{"formula": "YScInN3", "sg": "I4mm", "case": "(110) surface, 4.7 Å film", "xc": "SevenNet-0 (machine-learned potential)", "surface energy [J/m2]": 0.8}
{"formula": "TiV7Al4C4", "sg": "Pm", "case": "Nb substituting for V (site 7 of 7), 7.14% Nb", "xc": "optB88-vdW", "density of states within about 0.4 eV of the Fermi level [states/eV per atom]": 0.531}
{"formula": "Al2NP", "sg": "R3m", "case": "(11-20) surface, 6.9 Å film", "xc": "DFT (PBEsol)", "ionization energy [eV]": 5.3}
{"formula": "cubic CaF2", "sg": "Fm-3m", "case": "(111)-oriented surface, film 15.9 angstroms in thickness", "xc": "WC", "electron affinity [eV]": 1.4}
{"formula": "Ta2GaC MAX phase", "sg": "P63/mmc", "case": "(11-20) surface, 7.7 Å film", "xc": "DFT (PBEsol)", "mean distance to the nearest neighbour [Å]": 2.273, "distance between the film's outermost nuclei [Å]": 6.234, "shortest distance between two atoms [Å]": 2.058}
{"formula": "monoclinic SrLaPd4As4", "sg": "C2/m", "xc": "DFT (PBEsol)", "lattice constant a [Å]": 11.17, "lattice constant b [Å]": 4.317, "lattice constant c [Å]": 8.638, "density [g/cm³]": 8.228, "mean distance to the nearest neighbour [Å]": 2.673, "β of the conventional cell [°]": 112.8}
{"formula": "cubic ThSc3As4", "sg": "Pm-3m", "xc": "TPSS", "density of states within about 0.4 eV of the Fermi level [states/eV per atom]": 0.297}
{"formula": "monoclinic ZrO2", "sg": "P21/c", "case": "Y substituting for Zr, 1 in 8", "xc": "DFT (PBE)", "calculated widest gap near the Fermi level [eV]": 3.832, "calculated gap between filled and empty levels [eV]": 0.000, "expt.": "undoped ZrO2 (P21/c): band gap = 5.5 eV"}
{"formula": "orthorhombic ordered CsSn0.5Ge0.5Br1.5Cl1.5", "sg": "Pmmm", "xc": "DFT-LDA", "remark": "doubtful: it includes the strain energy of another functional's geometry", "energy of mixing from Cs2SnGeBr6 and Cs2SnGeCl6 in the P4/mmm structure [meV/atom]": -3.990}
{"formula": "Bi3SbSe4Te2", "case": "free-standing 2D crystal", "xc": "DFT (PBE)", "ionization energy [eV]": 5.8}
{"formula": "monoclinic ordered GeSb2Se0.5Te3.5", "sg": "Cm", "xc": "HSE06@PBE", "remark": "doubtful: the step to a band edge, which was taken from another method's bands, may not hold here", "calculated band gap [eV]": 0.4}
{"formula": "ZrSnS4", "case": "free-standing 2D crystal", "xc": "HSE06 hybrid DFT", "electron affinity [eV]": 6.0}
{"formula": "double perovskite Sr2NiMoO6", "sg": "I4/m", "xc": "rev-vdW-DF2", "largest spin moment on one atom [μB]": 1.542, "expt.": "ordered moment = 1.88 μB (for Ni, at 20 K, by neutron diffraction, on a powder)"}
{"formula": "CuPt-ordered In0.5Ga0.5As", "sg": "R3m", "case": "(11-20)-oriented surface, film 4.2 angstroms in thickness", "xc": "HSEsol", "calculated band gap [eV]": 2.2, "expt.": "bulk In0.5Ga0.5As (alloy, F-43m): band gap = 0.75 eV"}
{"formula": "BaSrH3NO6", "sg": "P-6", "xc": "DFT (PBEsol)", "remark": "doubtful: the cell and its end members may not have kept one structure", "energy of mixing from Sr2H3NO6 and Ba2H3NO6 in the P-62m structure [meV/atom]": 2.473}
{"formula": "rutile HfO2", "sg": "P4_2/mnm", "xc": "HSE06 hybrid DFT", "calculated band gap [eV]": 5.6, "expt.": "HfO2 (phase not stated): band gap = 5.5 eV (approximate)"}
{"formula": "monoclinic ordered Zn0.75Cd0.25Se0.5S0.5", "sg": "Pm", "xc": "DFT (PBEsol)", "mean distance from Zn to its 4 nearest neighbours [Å]": 2.401, "mean distance from Cd to its 4 nearest neighbours [Å]": 2.532}
{"formula": "φ-AgIn2", "sg": "I4/mcm", "case": "(101)-oriented surface, film 11.1 angstroms in thickness", "xc": "PW91", "remark": "doubtful", "density of states within about 0.2 eV of the Fermi level [states/eV per atom]": 0.391}
{"formula": "tetragonal VCoPd3Ni3", "sg": "P-4m2", "xc": "vdW-DF-cx", "remark": "doubtful", "density of states within about 0.4 eV of the Fermi level [states/eV per atom]": 1.282, "spin polarisation near the Fermi level [%]": -60.93, "largest spin moment on one atom [μB]": 1.868}
{"formula": "PdPtGe2", "sg": "Pmn21", "xc": "DFT-LDA", "volume [Å³/atom]": 16}
{"formula": "ZrVS2Se2", "sg": "Pm", "xc": "vdW-DF2", "density of states within about 0.2 eV of the Fermi level [states/eV per atom]": 0.465, "spin polarisation near the Fermi level [%]": 80.37, "largest spin moment on one atom [μB]": 1.294}
{"formula": "trigonal SnSi2Ge3", "sg": "P3m1", "xc": "DFT-LDA", "remark": "doubtful: it includes the strain energy of another functional's geometry", "energy of formation [eV/atom]": 0.1}
{"formula": "trigonal Ti2HfCN2", "sg": "P3m1", "case": "zirconium replacing hafnium (ZrHf), 1 of 4 replaced", "xc": "DFT (PBE)", "density of states within about 0.4 eV of the Fermi level [states/eV per atom]": 0.362}
{"formula": "C54 TiSi2", "sg": "Fddd", "case": "(001) surface, 10.7 Å film", "xc": "DFT (PBE)", "surface energy [J/m2]": 1.9}
{"formula": "YCBr", "sg": "C2/m", "xc": "PBE+D3(BJ)", "lattice constant a [Å]": 6.922, "lattice constant b [Å]": 3.741, "lattice constant c [Å]": 9.887, "density [g/cm³]": 4.760, "mean distance to the nearest neighbour [Å]": 2.172, "β of the conventional cell [°]": 99.78, "expt.": "a = 6.953 Å (on the paper's own axes)"}
{"formula": "monoclinic MoSSe", "sg": "Cm", "case": "free-standing 2D crystal, layer count 1", "xc": "rev-vdW-DF2", "remark": "doubtful", "electron affinity [eV]": 4.0}
{"formula": "ZrMoN2", "sg": "P-6m2", "case": "(11-20) surface, 7.5 Å film", "xc": "DFT (PBE)", "work function [eV]": 3.6}
{"formula": "orthorhombic Ta2CuAl", "sg": "Pmmm", "case": "(110)-oriented surface, film 9.2 angstroms in thickness", "xc": "DFT (PBEsol)", "density of states within about 0.2 eV of the Fermi level [states/eV per atom]": 0.795}
{"formula": "In2TeSe", "case": "sheet", "xc": "r2SCAN+D4", "remark": "doubtful: it includes the strain energy of another functional's geometry", "energy of formation [eV/atom]": -0.5}
{"formula": "trigonal Te", "sg": "P3_121", "case": "(0001)-oriented surface, film 6.0 angstroms in thickness", "xc": "r2SCAN meta-GGA", "ionization energy [eV]": 5.8, "expt.": "Te (P3121): ionisation energy = 4.9 eV (sum of gap and electron affinity)"}
{"formula": "LaThIr6B4", "sg": "P6/mmm", "xc": "rSCAN", "remark": "doubtful: it includes the strain energy of another functional's geometry", "energy of formation [eV/atom]": -0.7}
{"formula": "orthorhombic HgGeSe2", "sg": "Pmn2_1", "case": "(100)-oriented surface, film 3.9 angstroms in thickness", "xc": "DFT (PBE)", "ionization energy [eV]": 5.5}